Task: estimate the PBEsol result for monoclinic SiGe5N8 (Pm).
Answer: CBM effective mass 0.27 mₑ

Task: estimate the LAK result for tetragonal Sr2ZrTiO6 (P4/mmm).
Answer: theoretical energy band gap 2.34 eV

Q: What does PBE+D3(BJ) give for Mo2S3Se (Pmc21)?
A: The theoretical density is 5.683 g/cm³, the average nearest-neighbor distance ⟨d_NN⟩ is 2.419 Å, the unit-cell parameter a is 3.179 Å, the b lattice parameter is 5.501 Å and the lattice parameter c is 12.26 Å.

When unstrained Sc (P63/mmc) is measured, the volume is 24.97 Å³/atom (diffraction).
Q: What does WC give for hcp Sc (P6_3/mmc) (+2.25% biaxial strain parallel to (10-10))?
A: The volume is 24.3 Å³/atom.

Q: What does PBE give for hexagonal LiHf5 (P-62m)?
A: The N(E) within ~0.2 eV of E_F is 1.170 states/eV per atom.

Task: estimate the HSE06@PBE result for ZrSiC2 (P3m1) (+0.8% biaxial strain in the (0001) plane).
Answer: theoretical energy band gap 1.66 eV

Q: What does HSEsol give for triclinic CsSb2Se4 (P-1) (remark: doubtful: the step to a band edge, which was taken from another method's bands, may not hold here)?
A: The theoretical energy band gap is 1.32 eV.

Task: estimate the AM05 result for Sc2GaN3 (P4/mmm) (remark: doubtful: the gap is so narrow that the bands may be crossed or inverted).
Answer: theoretical direct gap E_g,dir 0.120 eV

Task: estimate the PET-OMat-S (machine-learned potential) result for CoAg (Cmmm) (remark: without LO-TO splitting).
Answer: maximum zone-center phonon frequency (no LO-TO splitting) 213 cm-1

Task: estimate the PBEsol result for PbSnO2Se (I4mm).
Answer: volume 17.5 Å³/atom

Task: estimate the LAK result for monoclinic YGaAl2N4 (C2/m) (under uniaxial strain of +1% in the [100] direction) (remark: doubtful: the cells may differ in a second way, such as a distortion that only some of them made, so their differences needn't come from the stated change).
Answer: m_h* (harmonic average over directions) 0.494 mₑ, strain-induced change in total energy 7.326 meV atom⁻¹ and uniaxial stress (tension positive) 2.381 GPa

Q: What does PBE give for rhombohedral Ga2NSb (R3m)?
A: The lowest zone-centre optic mode frequency (negative when imaginary) is 59.02 cm-1.